DFT results

LaBiSc2O6 (space group R3)
functional: DFT (LDA)
volume: 13 Å³ per atom

B3 BeS
functional: r2SCAN+D3(BJ)
volume: 14 Å³ per atom

Sn2GeSi (space group Pmm2)
functional: DFT (PBEsol)
remark: without LO-TO splitting
highest zone-center phonon: 338 cm⁻¹

In5PAs4 (space group R3m)
functional: PET-OMAD-S+D3(BJ) (machine-learned potential)
elastic constant C44: 22.08 GPa
Poisson's ratio (Hill average): 0.312
Vickers hardness (empirical estimate): 3.929 GPa
longitudinal speed of sound in a polycrystal: 4.120 km/s
transverse speed of sound in a polycrystal: 2.155 km/s
elastic Debye temperature: 239.8 K

SnSi4Ge2C (space group Cm), biaxially strained by -1.5% in the (001) plane
functional: DFT (PBEsol)
remark: doubtful
energy relative to the unstrained cell: 3.651 meV/atom

Sn4CGe3 (space group P3m1)
functional: DFT (r2SCAN)
formation energy: 0.4 eV per atom

TaPtAl (space group F-43m), -2.4% strain applied along the [110] axis
functional: DFT (PBEsol)
calculated band gap: 0.3 eV

LiOsCl6 (space group P-1)
functional: DFT (PBEsol)
magnetic moment: 0.0 μB per atom

CdZn4Se4Te (space group R3m), +0.8% biaxial strain in the (11-20) plane
functional: DFT (r2SCAN)
energy relative to the unstrained cell: 1.078 meV/atom
mean in-plane stress, positive in tension: 0.862 GPa

Al4N3P (space group P3m1), P = 9 GPa
functional: hybrid DFT (HSE06)
lowest optical phonon at the zone centre (negative if imaginary): 99.84 cm⁻¹

monoclinic Cu2SnS3, P = 3 GPa
functional: hybrid DFT (HSE06)
calculated smallest direct gap: 0.852 eV

PbAt2 (space group P63mc), +1.2% uniaxial strain along [11-20]
functional: DFT (LDA)
remark: without LO-TO splitting
highest zone-center phonon: 114 cm⁻¹

TlGaSSe (space group P6_3mc), biaxially strained by +3.6% in the (0001) plane
functional: rVV10
volume: 28 Å³ per atom

YCuBC (space group P4/nmm)
functional: SOGGA11
formation energy: -0.5 eV per atom

In4Al2As3Sb3 (space group P3m1)
functional: DFT (r2SCAN)
volume: 30 Å³ per atom

Ca3Mg2Al (space group P4/mmm)
functional: hybrid DFT (HSE06)
density of states within about 0.2 eV of the Fermi level: 0.558 states/eV per atom

Nb2S (space group P4/nmm), +1% strain applied along the [110] axis
functional: SCAN+rVV10
density of states within about 0.2 eV of the Fermi level: 0.621 states/eV per atom
energy relative to the unstrained cell: 1.276 meV/atom
uniaxial stress, positive in tension: 2.663 GPa

Al3N2As (space group Cm)
functional: hybrid DFT (HSE06)
remark: doubtful: it includes the strain energy of another functional's geometry
formation energy: -0.7 eV per atom

Ge4As7N (space group R3), same cell size and shape as Si4As7N
functional: PET-OMat-S (machine-learned potential)
remark: without LO-TO splitting
highest zone-center phonon: 455 cm⁻¹

BaZnSi (space group P-6m2)
functional: HSE12
shear modulus (Hill average): 35.32 GPa
Young's modulus (Hill average): 84.72 GPa
elastic constant C11: 108.7 GPa
elastic constant C12: 25.83 GPa
elastic constant C13: 17.68 GPa
elastic constant C33: 86.59 GPa

LaTiAs2 (space group R-3m)
functional: DFT (r2SCAN)
density of states within about 0.2 eV of the Fermi level: 0.624 states/eV per atom
mean Fermi velocity: 3.670 10⁵ m/s
Drude plasma energy (mean over directions): 3.563 eV
Drude plasma energy (in the basal plane): 3.439 eV
Drude plasma energy (along c): 3.798 eV
resistivity times mean free path, ρλ (mean over directions): 16.82 10⁻¹⁶ Ω m²

HgBe4S5 (space group I-4m2), -1% strain applied along the [110] axis
functional: DFT (r2SCAN)
volume: 16 Å³ per atom

Mg2BN2Br (space group C2/c)
functional: B3LYP
remark: without LO-TO splitting
highest zone-center phonon: 1738 cm⁻¹

BaCu2HfS4 (space group I222), +2.4% strain applied along the [100] axis
functional: DFT (PBEsol)
calculated band gap: 1.1 eV

Ga3AlP2Sb2 (space group P3m1)
functional: DFT (r2SCAN)
volume: 24 Å³ per atom

SrScGa (space group P4/nmm), same cell size and shape as SrScSn
functional: DFT (LDA)
density of states within about 0.2 eV of the Fermi level: 0.788 states/eV per atom

Cs2MgCdP2 (space group P-4m2)
functional: DSH
calculated band gap: 1.9 eV

La6Zn4AlSi (space group I4/mmm)
functional: hybrid DFT (HSE06)
calculated band gap: 0.0 eV

Hf2Nb2Zn (space group I4/mmm)
functional: DFT (PBEsol)
density of states within about 0.2 eV of the Fermi level: 0.990 states/eV per atom
shear modulus (Hill average): 52.41 GPa
Young's modulus (Hill average): 139.2 GPa
elastic constant C11: 204.1 GPa
elastic constant C12: 105.0 GPa
elastic constant C13: 106.9 GPa

NbIr2Cu (space group P4/mmm)
functional: SevenNet-0 (machine-learned potential)
lowest optical phonon at the zone centre (negative if imaginary): 55.05 cm⁻¹

tetrarooseveltite (BiAsO4)
functional: r2SCAN+D3(BJ)-ATM
volume: 13 Å³ per atom
experimental value: volume 12.58 Å³/atom (diffraction)

VCo3Ga4 (space group P4/mmm)
functional: DFT (r2SCAN)
remark: without LO-TO splitting
highest zone-center phonon: 282 cm⁻¹